First-principles data

PET-OMat-S (machine-learned potential) predicts that Ge1 Ni1 Pt1 Si1 (space group P21) (-0.75% uniaxial strain along [100]) has a cell volume per atom of 14.4 Å^3/atom.
PET-OMat-S (machine-learned potential) gives Ag2 Ta1 Ti1 (space group P2/m) a cell volume per atom of 17.5 Å^3/atom.
PBE+U gives Fe4 Gd1 O12 Y3 (space group Pm) a cell volume per atom of 11.6 Å^3/atom.
PBE predicts that Al5P2As2Sb (space group I-4m2) has a cell volume per atom of 23.7 Å^3/atom.
In experiments on Pd2 Si1 (P-62m) at ambient pressure, the volume is 13.94 Å³/atom (diffraction). AM05 predicts that Pd2 Si1 (space group P63/mmc) (at 6 GPa) has a cell volume per atom of 13.4 Å^3/atom.
PET-OMat-S (machine-learned potential) predicts that Al2B2N3P (space group Cm) has a cell volume per atom of 11.0 Å^3/atom.
As measured, unstrained Al1 Sb1 (F-43m) has a volume of 28.86 Å³/atom (diffraction). r2SCAN gives Al1 Sb1 (space group Pmmn) (-1.6% biaxial strain in the (100) plane) a cell volume per atom of 23.2 Å^3/atom.
r2SCAN+rVV10 predicts that F8 Ge1 Pb1 (space group C2/m) has a cell volume per atom of 12.6 Å^3/atom.
PBE+D3 gives I1 P1 Pb1 Sr1 (space group Pmm2) a cell volume per atom of 44.3 Å^3/atom.
PBE gives N5 Nb2 Ti2 Zr1 (space group Imm2) a cell volume per atom of 10.6 Å^3/atom.
PBEsol predicts that In1 La1 Sr2 (space group Fm-3m) has a cell volume per atom of 35.9 Å^3/atom.
When Co (Fm-3m) is measured, the volume is 11.13 Å³/atom (diffraction). AM05 predicts that fcc Co has a cell volume per atom of 10.3 Å^3/atom.